Calculated properties

With r²SCAN, we obtain for SrErAl4 (P6/mmm) a mean atomic volume of 23.6 Å³ per atom.
Experiment gives AlAs (F-43m) a volume of 22.67 Å³/atom (diffraction). With HSE06+D3, we obtain for WZ AlAs a mean atomic volume of 22.1 Å³ per atom.
Measurements on ZrSiTe (P4/nmm) find a volume of 21.66 Å³/atom (295 K, diffraction). Calculations on ZrSiTe (Cmcm) with PBE yield a mean atomic volume of 25.3 Å³ per atom.
With r²SCAN, we obtain for KErBr4 (P2/c) a mean atomic volume of 37.0 Å³ per atom.
Calculations on CaYPd6 (Pmma) with r²SCAN yield a mean atomic volume of 17.1 Å³ per atom.
Calculations on Zn3In2O6 (R3m) with r²SCAN yield a mean atomic volume of 12.7 Å³ per atom.
With PBEsol, we obtain for Ca2SmNi2 (C2/m) a mean atomic volume of 24.3 Å³ per atom.
Calculations on SrLaAsSe (P4/mmm) with r²SCAN+rVV10 yield a mean atomic volume of 29.8 Å³ per atom.
Calculations on Ca5YPt2 (P-1) with r²SCAN yield a mean atomic volume of 30.9 Å³ per atom.
Calculations on Ba4Cu2S3 (P-3m1) with PBE yield a mean atomic volume of 30.6 Å³ per atom.
With r²SCAN, we obtain for MgNbN2 (C2/m) a mean atomic volume of 10.4 Å³ per atom.
With r²SCAN+rVV10, we obtain for Hf2Bi (C2/m) (non-spin-polarized) a mean atomic volume of 24.7 Å³ per atom.
Calculations on Mg2IrH7 (Fm-3m) with r²SCAN yield a mean atomic volume of 7.3 Å³ per atom.
With r²SCAN, we obtain for Tm5Pd2Bi (I4/mcm) a mean atomic volume of 24.8 Å³ per atom.
With r²SCAN, we obtain for Sn2Nb3S6 (P-62m) a mean atomic volume of 21.1 Å³ per atom.
With r²SCAN+rVV10, we obtain for Au3Zn3Ga4 (Im-3m) a mean atomic volume of 17.6 Å³ per atom.
Calculations on ScNi4Zn2 (P42/mnm) with r²SCAN yield a mean atomic volume of 13.0 Å³ per atom.
With r²SCAN, we obtain for ScMg2 (P-3m1) a mean atomic volume of 23.6 Å³ per atom.
Calculations on Y3InO6 (R3) (non-spin-polarized) with r²SCAN yield a mean atomic volume of 14.5 Å³ per atom.
With r²SCAN, we obtain for Pd2ZrIn (Fm-3m) a mean atomic volume of 17.8 Å³ per atom.
As measured, Tc (P63/mmc) has a volume of 14.30 Å³/atom (diffraction). Calculations on hcp Tc with PBE yield a mean atomic volume of 14.4 Å³ per atom.
Calculations on ZrSnTe (P4/nmm) with r²SCAN yield a mean atomic volume of 24.6 Å³ per atom.
Calculations on Ir2AlSi (Fm-3m) (non-spin-polarized) with r²SCAN yield a mean atomic volume of 13.3 Å³ per atom.
With r²SCAN, we obtain for AcRhN (P4_2/mmc) a mean atomic volume of 19.4 Å³ per atom.